Calculated properties

compound, symmetry, system, functional, remark, cell volume per atom [Å³/atom], expt.
Mn3CoSi4, R3, -2% uniaxial strain along [0001], PET-OMat-S (machine-learned potential), -, 11, -
ordered Sc0.75Al0.25N, "Pm, monoclinic", -1% isotropic strain within the (010) plane, SevenNet-l3i5 (machine-learned potential), -, 13, -
cubic perovskite NaMgF3, -, -, PBE+D3(BJ), -, 12, "NaMgF3 (Pnma): volume 11.16 Å³/atom (75 K, diffraction)"
AlB2N3, "P3m1, trigonal", under 3 GPa, rev-vdW-DF2, -, 8, -
dhcp Pd, "P63/mmc, hexagonal", -, PBEsol, -, 15, Pd (Fm-3m): volume 14.75 Å³/atom (diffraction)
RuNiSi4, P4/mmm, -, PBE, -, 14, -
pre-perovskite PbTiO3, I4/m, +2% uniaxial strain along [001], PET-MAD-S 1.6 (machine-learned potential), -, 15, "unstrained PbTiO3 (I4/m): volume 14.65 Å³/atom (293 K, diffraction)"
SnWO5, "Pmc21, orthorhombic", +3% isotropic strain within the (100) plane, PBE, -, 18, -
TiVCN, "R3m, rhombohedral", -, r2SCAN, -, 9, -
TiNiAl2, "I4/mmm, tetragonal", -, MEAM (force field), doubtful: it relaxed to a cell whose proportions differ from the given one's by over 8%, 15, -
CuAl7, "C2/m, monoclinic", under 3 GPa, EAM (force field), -, 14, -
ordered SnS0.2Te0.8, "I4/mmm, tetragonal", -, PBE, -, 31, -
KLaZr2O6, I-42m, +3% biaxial strain in the (100) plane, PBEsol, -, 14, -
ordered GeS0.5Te0.5, "Cm, monoclinic", uniaxially strained by -3% along [010], PET-OMAD-S (machine-learned potential), -, 23, -
MnP-type NiSi, Pnma, -, PBEsol, -, 12, volume 12.10 Å³/atom (diffraction)
SnSiO4, P2, -, SevenNet-0+D3(BJ) (machine-learned potential), -, 15, -
InZnSiN3, Cc, +2.4% biaxial strain in the (001) plane, MACE-MPA-0 (machine-learned potential), -, 13, -
BaSrTi2O6, "P4mm, tetragonal", -1.5% isotropic strain within the (001) plane, CHGNet 0.3.0 (machine-learned potential), -, 13, -
Zr4Ti3N7, C2/m, -, PBEsol, -, 11, -
ZrTi3NbN5, I4mm, -1.2% biaxial strain in the (001) plane, rev-vdW-DF2, -, 10, -
SiGeN2O, "P21, monoclinic", -, r2SCAN, -, 13, -
WMoN2, Pmm2, -, PET-OMAD-S (machine-learned potential), -, 10, -
MoPtS4, "P-6m2, hexagonal", -, GFN1-xTB (tight binding), doubtful: it relaxed to a cell whose proportions differ from the given one's by over 8%, 17, -
h-ScN, "P63/mmc, hexagonal", -, PBEsol, -, 13, ScN (Fm-3m): volume 10.94 Å³/atom (diffraction)